Simulation summary

compound & space group & experiment & theory & remark & heat of formation [eV/atom] \\
\hline
RhNaS2 & #164 & - & PET-MAD-S 1.6 (machine-learned potential) & - & -1.0 \\
AgPtZn2 & #123 & - & DFT-LDA & doubtful: it includes the strain energy of another functional's geometry & -0.3 \\
AlSrSi & #129 & - & rev-vdW-DF2 & - & -0.3 \\
NbSiP & #129 & - & DFT (r2SCAN) & - & -0.7 \\
ordered Hf0.5Ti0.5SiS4 & #119 & - & PET-OMat-S (machine-learned potential) & - & -0.9 \\
Ag8Re & #139 & - & MACE-MPA-0 (machine-learned potential) & - & 0.4 \\
Nb2VMn3Al6 & Imm2 & - & LAK & doubtful: it includes the strain energy of another functional's geometry & -0.1 \\
Si5C3Ge2 & #44 & - & DFT (PBEsol) & - & 0.1 \\
Sb4AlNAs4 & #82 & - & MACE-MPA-0 (machine-learned potential) & doubtful: it relaxed to a cell whose proportions differ from the given one's by over 8% & 0.2 \\
RuAu5 & Cmmm & - & DFT (r2SCAN) & - & 0.2 \\
AgZnZrHf & #99 & - & optB86b-vdW & - & -0.1 \\
ordered Sn0.75Ge0.25O & #6 & - & SOGGA & doubtful: it includes the strain energy of another functional's geometry & -1.2 \\
Y4C2SbP & P-6m2 & - & DFT (PBEsol) & - & -0.8 \\
Sn2In & #58 & - & DFT (PBEsol) & - & 0.1 \\
K3HF2 & P-3m1 & - & MS0 & - & -2.0 \\
AlNb2Zr & #123 & - & WC & - & -0.1 \\
In4AlP4Bi & #44 & - & DFT (PBEsol) & - & -0.2 \\
Mg6NPAs2 & #225 & - & GAM & - & -0.1 \\
In3Ag2Ir & #10 & - & DFT (r2SCAN) & - & 0.1 \\
LuCaS2 & #194 & - & mBEEF & - & -2.1 \\
AlB2-type CaSi2 & - & CaSi2 (R-3m): formation enthalpy -0.392 eV per atom (give or take 0.017, at 298 K, from vapour pressures by Knudsen effusion) & DFT (r2SCAN) & - & -0.3 \\
A15 Cr3Si & - & formation enthalpy -30 kcal/mol (298 K) & optB86b-vdW & - & -0.3 \\
BiRh4Mn4Sb3 & #215 & - & DFT (r2SCAN) & - & -0.4 \\
HfCs2F6 & #164 & - & PET-MAD-S 1.6 (machine-learned potential) & - & -3.7 \\
AlCuRhHf & #216 & - & MS0 & - & -0.7 \\
Mg3Zn3Te5Se & Cm & - & hybrid DFT (HSE06) & doubtful: it includes the strain energy of another functional's geometry & -0.7 \\
ordered Mg0.25Zn0.75S0.25Te0.75 & #38 & - & optPBE-vdW & - & -0.6 \\
TaTiN & #123 & - & PET-OMat-S (machine-learned potential) & - & -1.1 \\
KNbSe2 & P63/mmc & - & PET-OMat-S+D3(BJ) (machine-learned potential) & - & -1.0 \\
Tl2LaKI6 & #146 & - & PET-OMAD-S+D3(BJ) (machine-learned potential) & doubtful: it relaxed to a cell whose proportions differ from the given one's by over 8% & -1.3 \\
Mo2CSi & #194 & - & mBEEF & - & 0.0 \\
Ba3SiO5 & I4/mcm & - & r2SCAN+D3(BJ) & - & -3.2 \\